BiLi<sub>3</sub> (space group P6<sub>3</sub>/mmc, hexagonal) / PBEsol / lattice constant a: 4.763 Å / lattice constant c: 8.463 Å / density: 4.590 g/cm³ / mean distance to the nearest neighbour: 2.749 Å / shortest distance between two atoms: 2.748 Å; vs observed: BiLi3 (cubic, Fm-3m): density = 5.03 g/cm³ (X-ray)
Al<sub>4</sub>NiZn (100) surface (space group I422, tetragonal), 12.1 Å slab / LDA (remark: doubtful: it includes the strain energy of another functional's geometry) / surface energy: 1.36 J/m2
ClCrO, 2D form / HSEsol / net moment: 1.00 μB/atom
CLi (space group Immm, orthorhombic), neutral lithium self-interstitial (Li<sub>i</sub>), 32-atom supercell, Li-rich conditions / rSCAN (remark: doubtful: it includes the strain energy of another functional's geometry) / defect formation energy: 0.62 eV
ordered Zr<sub>0.5</sub>Ti<sub>0.5</sub>O<sub>2</sub> (010) surface (space group P2<sub>1</sub>/m, monoclinic), 5.8 Å slab / AM05 / calculated band gap: 3.98 eV; vs observed: bulk Zr0.5Ti0.5O2 (alloy, Pbcn): band gap = 3.65 eV (diffuse reflectance at room temperature)
A7 Sb (0001) surface, 18.4 Å slab / PBEsol / work function: 4.30 eV; vs observed: Sb (R-3m): work function = 4.7 eV
CIn<sub>2</sub>O (11-20) surface (space group P-6m2, hexagonal), 3.9 Å slab / PBEsol / electron affinity: 4.62 eV
LaY2LuO6 (space group Cm) / MACE-MPA-0 (machine-learned potential) / bulk modulus: 101 GPa
Ni2Pd2Pt2Si3 (space group Amm2) / PBE / calculated band gap: 0.00 eV
GaAl3O6 (space group R-3), Pb substituting for Ga, 1 in 4 / r2SCAN / net spin moment of the cell: 1 μB / largest spin moment on one atom: 0.284 μB
MoTaW (100) surface (space group I4mm, tetragonal), 7.9 Å slab / SevenNet-0 (machine-learned potential) / surface energy: 3.53 J/m2
CoNiSi2 (space group Pmc21), (010) surface, 5.8 Å film / LDA (remark: doubtful: it includes the strain energy of another functional's geometry) / surface energy: 3.45 J/m2